## NbCrNi14 [P4/mmm], neutral Ni vacancy (site 2 of 5), 32-atom cell
DFT-PBEsol results
mean outward displacement of first-shell atoms from the defect site: -0.022 Å
displacement d_max of the most displaced host atom: 0.046 Å

## Bi2CaLi2Na2 [R-3m], (11-20) surface, d_slab = 9.9 Å
hybrid DFT (HSE06) results
electron affinity χ: 2.92 eV

## Ga3Al2P4Sb [Imm2], (010) surface, 7.9 Å film
HISS results
calculated energy band gap: 1.38 eV

## AlGa5P3Sb3 [Pmm2]
DFT (r2SCAN) results
lattice parameter a: 4.101 Å
unit-cell parameter b: 4.105 Å
c: 17.36 Å

## MgSn2As2 [R-3m]
DFT (r2SCAN) results
lattice parameter a: 4.054 Å
c: 25.43 Å
density ρ: 5.664 g/cm3
average distance from each atom to its closest neighbor: 2.780 Å
minimum nearest-neighbour distance: 2.764 Å

## FeRuTiGe [F-43m]
r²SCAN+rVV10 results
atomic volume: 12.8 A^3/atom

## AlTi2C MAX phase [P63/mmc]
DFT-PBEsol results
mean density of states in a window of roughly ±0.4 eV centred on EF: 0.393 states/eV per atom

## Pt9MnSc2 [P4/mmm], neutral Mn-on-Pt antisite (site 1 of 4), 24-atom supercell, referenced to the pure elements
DFT-PBEsol results
formation energy E_f: 0.37 eV

## rock-salt plutonium arsenide
PBEsol+SOC results
mean density of states in a window of roughly ±0.4 eV centred on EF: 2.539 states/eV per atom
max. atomic spin moment ms: 4.495 μB
maximum absolute m_orb over all atomic sites: 2.921 μB
expt.: ordered moment 0.58 μB (for Pu)

## Ti5Se4 [I4/m], Na at the Ti position (7-fold site), doped with 10% sodium
r²SCAN+D3(BJ)-ATM results
mean density of states in a window of roughly ±0.4 eV centred on EF: 0.733 states/eV per atom

## Bi2ZnBa2 [Cmc21]
hybrid DFT (HSE06) results
calculated largest eigenvalue gap in the neighborhood of the Fermi level: 0.315 eV
calculated electronic gap between occupied and empty levels: 0.315 eV

## Ru6MnV5 [Cmmm], (010) surface, d_slab = 18.9 Å
WC results
remark: not the ground state
net spin moment: 0.36 μ_B/atom

## Hf5Te4 [I4/m], Cl at the Te position, substitution level 1/12
r²SCAN+D3(BJ)-ATM results
mean density of states in a window of roughly ±0.4 eV centred on EF: 0.509 states/eV per atom

## Pt3W [Pmmn], (100) surface, d_slab = 9.1 Å
r²SCAN+SOC results
workfunction: 5.40 eV

## Ga3Lu5O [Fmmm], neutral vacancy on the Ga sublattice (14-fold site), supercell of 36 atoms
DFT (r2SCAN) results
mean outward displacement of first-shell atoms from the defect site: 0.037 Å
displacement d_max of the most displaced host atom: 0.133 Å

## Ta2AlScO8 [Cmmm], (100) surface, d_slab = 9.7 Å
HSEsol results
remark: doubtful: it includes the strain energy of another functional's geometry
surface energy: 2.57 J m-2

## β′-MoO3 [P21/c]
SCAN+rVV10 results
remark: doubtful: it includes the strain energy of another functional's geometry
formation energy: -2.15 eV/atom
expt.: MoO3 (Pnma): formation enthalpy -745.3 kJ/mol (298 K, Kubaschewski thermochemical tables)

## orthorhombic bismuth metasilicate [Cmc21]
DFT-PBEsol results
hole conductivity effective mass (directional harmonic mean): 1.322 m0

## Ni2PdS4 [I41/amd], Mn at the Ni position, substitution level 1/8
MACE-MPA-0 (machine-learned potential) results
ΔE_sub: -0.77 eV

## Pt4Ta3 [I4/mmm]
hybrid DFT (HSE06) results
mean density of states in a window of roughly ±0.2 eV centred on EF: 0.341 states/eV per atom

## BeGePAs [Cc]
DD-RSH-CAM results
calculated largest eigenvalue gap in the neighborhood of the Fermi level: 1.432 eV
calculated electronic gap between occupied and empty levels: 1.432 eV

## ordered W0.5Mo0.5Se2 [R3m], neutral vacancy on the Se sublattice (site 3 of 4), 24-atom supercell, referenced to the pure elements
DFT (r2SCAN) results
remark: doubtful: it includes the strain energy of another functional's geometry
formation energy E_f: 3.00 eV

## AuAg3 [C2/m], (010) surface, 8.6 Å film
DFT (LDA) results
mean density of states in a window of roughly ±0.2 eV centred on EF: 0.291 states/eV per atom

## ZnCd5Se4Te2 [P3m1], P at the Se position (site 2 of 4), substitution level 1/16
DFT (r2SCAN) results
lattice parameter a: 4.350 Å
c: 21.72 Å
average distance from the impurity site to the 4 nearest atoms: 2.417 Å
per-atom volume change ΔV/V0: -0.704 %